Simulation summary

BaLaGaO4 (barium lanthanum gallium oxide) [P212121] by HSE06 => calculated electronic band gap 5.70 eV
CuGaSnSe4 (copper gallium tin selenide) [I-4] by HSE06 => calculated electronic band gap 1.41 eV; vs experimental value: CuGaSnSe4 (tetragonal): band gap 1.42 eV
intermetallic HfFe3 [P63/mmc] by r²SCAN => calculated electronic band gap 0.00 eV
CdCu2GeS2Se2 [C2] by DD-r²SCANH with spin-orbit coupling => calculated electronic band gap 1.14 eV
Al5Sb3Te3 [Pmm2] by DD-r²SCANH with spin-orbit coupling => calculated electronic band gap 1.67 eV
GdBN2 [R-3c] by HSE06 => calculated electronic band gap 3.29 eV
In2SnTe [R3m] by HSE06 => calculated electronic band gap 0.00 eV
Ca3V2O8 (calcium orthovanadate) [C2/m] by HSE06 => calculated electronic band gap 5.16 eV; vs experimental value: Ca3V2O8 (R3c): band gap 3.55 eV (powder, UV-vis diffuse reflectance)
SrTb2O4 [Pnma] by HSE06 (remark: 4f levels left out) => calculated electronic band gap 5.16 eV
chalcopyrite silver gallium selenide by an optimally tuned hybrid with spin-orbit coupling => calculated electronic band gap 1.70 eV; vs experimental value: band gap 1.8 eV (chalcopyrite, 298 K)
CaMg2Pt3 [P6/mmm] by r²SCAN => calculated electronic band gap 0.00 eV
SrLu2O4 [Cmcm] by HSE06 => calculated electronic band gap 4.70 eV
NaZr2(PO4)3 [R-3c] by r²SCAN+rVV10 => calculated electronic band gap 4.98 eV
MgHgCd2S4 (magnesium mercury cadmium sulfide) [Pmn21] by HSE06 => calculated electronic band gap 2.31 eV
LaNb7O12 [P21/c] by HSE06 => calculated electronic band gap 1.24 eV
KSH (potassium hydrosulfide) [P21/m] by HSE06 => calculated electronic band gap 4.53 eV